Calculated properties

α-Pb3V2O8 (space group C2) was studied in r2SCAN meta-GGA, where its average volume per atom equals 15.3 Å³/atom. In experiments on Pb3V2O8 (R-3m), the volume is 16.27 Å³/atom (diffraction).